A sheet of NbSSe (two layers, turned 180°, Se over a hollow) was studied in DFT (LDA), where its calculated band gap equals 0.0 eV.
ordered PbS0.5Se0.5 (space group #129) was studied in revPBE (remark: doubtful: it includes the strain energy of another functional's geometry), where its ΔH_f equals -0.6 eV per atom.
Al2 As2 Ga1 In1 P2 (space group #156) (m/n superlattice, m = 3, n = 3) was studied in SevenNet-l3i5 (machine-learned potential), where its volume per atom equals 24 Å^3/atom.
An atomically thin sheet of S1 Se1 V1 was studied in rSCAN (remark: doubtful: it includes the strain energy of another functional's geometry), where its ΔH_f equals -0.9 eV per atom.
An atomically thin sheet of Ga1 S1 was studied in revPBE+D3(BJ), where its ionization energy equals 6.0 eV.
Within DFT (LDA), an atomically thin sheet of Nb1 S2 (remark: doubtful: it includes the strain energy of another functional's geometry) is found to have a ΔH_f of -1.1 eV per atom.
Within HSE06@PBE, an atomically thin sheet of Se1 Te1 W1 (180°-twisted bilayer, Te-on-W stacking) is found to have a calculated min. direct gap of 1.450 eV.
Within r²SCAN+D3(BJ), an atomically thin sheet of ordered GaTe0.5Se0.5 (untwisted bilayer, Te facing a hollow of the other layer) is found to have a cell length a of 3.917 Å, an average distance from each atom to its closest neighbor of 2.496 Å, a thickness excluding van der Waals radii of 13.10 Å and a center-to-center interlayer distance of 8.254 Å.
A sheet of InSbTe3 (two layers, parallel, Te over Sb) was studied in PBE+D3(BJ), where its calculated band gap equals 0.0 eV.
Within PET-OMat-S (machine-learned potential), C1 N1 Ta1 V1 (space group #31) (m/n superlattice, m = 1, n = 1) is found to have a bulk modulus of 301 GPa.
Within HSE06@PBE, an atomically thin sheet of Bi2 S3 is found to have a calculated band gap of 1.7 eV.
Within DFT (PBE), Co2 Fe1 Mn1 Ni2 Pt2 (space group #99) (m/n superlattice, m = 1, n = 1) is found to have an average DOS within approximately ±0.4 eV of the Fermi level of 0.952 states/eV per atom, a spin polarization near the Fermi level of -21.98 % and a maximum site-projected spin moment of 3.251 μ_B.
A sheet of B2S2Te (two layers, turned 180°, S over B) was studied in PBE+D3(BJ), where its average DOS within approximately ±0.2 eV of the Fermi level equals 0.298 states/eV per atom and its bilayer E_bind per unit area equals 0.412 J m⁻².
Within PBE+D3(BJ), an atomically thin sheet of Cu1 I1 is found to have a cell length a of 4.083 Å, an average distance from each atom to its closest neighbor of 2.592 Å and a thickness excluding van der Waals radii of 3.856 Å.
In2ScGaN4 (space group P3m1) (1 + 1 superlattice) was studied in GW (G0W0@PBEsol), where its calculated band gap equals 1.6 eV.
An atomically thin sheet of ordered AlSe0.5S0.5 was studied in PET-OMAD-S+D3(BJ) (machine-learned potential), where its ΔH_f equals -0.7 eV per atom.
Within PET-OMat-S (machine-learned potential), Cd4 S1 Se2 Te1 (space group #10) (m/n superlattice, m = 2, n = 2) is found to have a volume per atom of 25 Å^3/atom.
In experiments on GaN (P63mc), a = 3.188, c = 5.183 Å (wurtzite) and the density is 6.1 g/cm³ (298 K). Within DFT (PBEsol), wurtzite GaN (space group #186) is found to have a cell length a of 3.181 Å, a lattice parameter c of 5.184 Å, a ρ of 6.120 g cm⁻³, an average distance from each atom to its closest neighbor of 1.945 Å and a Ga–neighbour distance averaged over the 4 closest atoms of 1.947 Å.
Experiment gives CsPbCl3 (Pm-3m) a volume of 35.22 Å³/atom (diffraction). Within DFT (PBEsol), cubic CsPbCl3 (space group Pm-3m) is found to have a volume per atom of 35 Å^3/atom.
An atomically thin sheet of In1 Se1 was studied in DFT (LDA), where its conduction band minimum below the vacuum level equals 4.5 eV.
Experiment gives KCl (Pm-3m) a bulk modulus of 22.2 GPa (CsCl structure, high-pressure phase, equation-of-state fit extrapolated to zero pressure, high-pressure X-ray diffraction). B2 KCl (space group Pm-3m) was studied in PET-OMAD-S (machine-learned potential), where its bulk modulus equals 21 GPa.
Within DFT (PBE), ordered Zn0.5Hg0.5S (space group #31) (remark: doubtful: it includes the strain energy of another functional's geometry) is found to have a ΔH_f of -0.5 eV per atom.
As1 I2 S2 Sb1 (space group #11) (m/n superlattice, m = 4, n = 4) was studied in GLLB-SC (remark: doubtful), where its hole effective mass (harmonic mean over directions) equals 0.668 m_0.
ordered Rb0.5Li0.5Se (space group #194) was studied in DFT (PBEsol), where its average electron effective mass equals 0.61 m_0.